First-principles data

gallium aluminum nitride GaAl$_{7}$N$_{8}$ (P3m1), under 3 GPa by GLLB-SC -> electron effective mass 0.35 m_0
hafnium cobalt nickel silicide HfCoNiSi$_{2}$ (I$\bar{4}$m2), under uniaxial strain of -1.5% in the [001] direction by MACE-MPA-0 (machine-learned potential) -> E(ε) − E(0) 1.658 meV atom⁻¹, tension-positive uniaxial stress -2.591 GPa
ReSSe, isolated sheet by rSCAN -> near-Fermi-level density of states (DOS, window half-width ≈ 0.2 eV) 0.709 states/eV per atom
Cu$_{3}$TaTe$_{4}$ (copper tantalum telluride) (P$\bar{4}$3m) by r2SCAN+rVV10 -> VRH Poisson's ratio 0.231, longitudinal acoustic velocity (polycrystalline average) 3.167 km s⁻¹, shear sound speed (polycrystalline) 1.873 km s⁻¹, Debye temperature (elastic) 209.4 K
rutile nickel fluoride (P4$_{2}$/mnm) by GGA-PBEsol (remark: doubtful) -> average volume per atom 10.7 Å3/atom [measured: volume 11.11 Å³/atom (diffraction)]
intermetallic Ag$_{2}$CuSn (Pmm2), (010) plane strained biaxially by +1% by GGA-PBE -> cell parameter a 4.765 Å, lattice parameter b 5.923 Å, unit cell dimension c 5.125 Å, density ρ 9.138 g cm⁻³, avg. NN distance r$_{NN}$ 2.884 Å, smallest first-neighbour distance of silver 2.864 Å
WP (tungsten phosphide) (P$\bar{6}$m2) by r²SCAN -> average volume per atom 14.5 Å3/atom [measured: WP (Pnma): volume 14.39 Å³/atom (diffraction)]
ZrTiO4 (C2/m), -1% biaxial strain in the (001) plane by GGA-PBE -> largest Ti–ligand distance in the first coordination shell 2.007 Å, out-of-plane strain normal to (001) 1.027 %
cubic barium titanate (Pm$\bar{3}$m), strained +3.38% in shear between [001] and [110] by PBEsol0 -> calculated bandgap 3.65 eV [measured: unstrained BaTiO3 (Pm-3m): band gap 3.41 eV (thermal gap from high-temperature equilibrium conductivity (above 600 C), conductivity minimum vs PO2)]
Ti2NbVSe8 (Pmmm) by DFT-LDA -> average volume per atom 21.6 Å3/atom
AsB$_{2}$In$_{2}$N$_{3}$ (Cm), under 7.5 GPa by PET-MAD-S 1.6 (machine-learned potential) -> average volume per atom 12.1 Å3/atom
GeI$_{6}$Pb (P312) by PBE+D3(BJ) -> near-Fermi-level density of states (DOS, window half-width ≈ 0.2 eV) 0.780 states/eV per atom
magnesium lead tin sulfide Mg$_{2}$PbSn$_{2}$S$_{5}$ (I4/mmm) by GGA-PBE -> cell parameter a 4.055 Å, unit cell dimension c 28.02 Å, density ρ 4.709 g cm⁻³, avg. NN distance r$_{NN}$ 2.639 Å
S$_{3}$SeZn$_{4}$ (Imm2) by rev-vdW-DF2 -> density ρ 4.671 g cm⁻³, avg. NN distance r$_{NN}$ 2.453 Å, cell parameter a 3.532 Å, lattice parameter b 7.102 Å, unit cell dimension c 12.38 Å, mean distance d$_{avg}$ of the 5 nearest atoms from the Zn site 2.525 Å
Al$_{2}$BInN$_{4}$ (Pm) by GGA-PBE -> mean distance d$_{avg}$ of the 4 nearest atoms from the In site 2.105 Å
CsNiCl$_{3}$ (cesium nickel chloride) (R$\bar{3}$m) by GGA-PBEsol -> formation enthalpy -1.20 eV/atom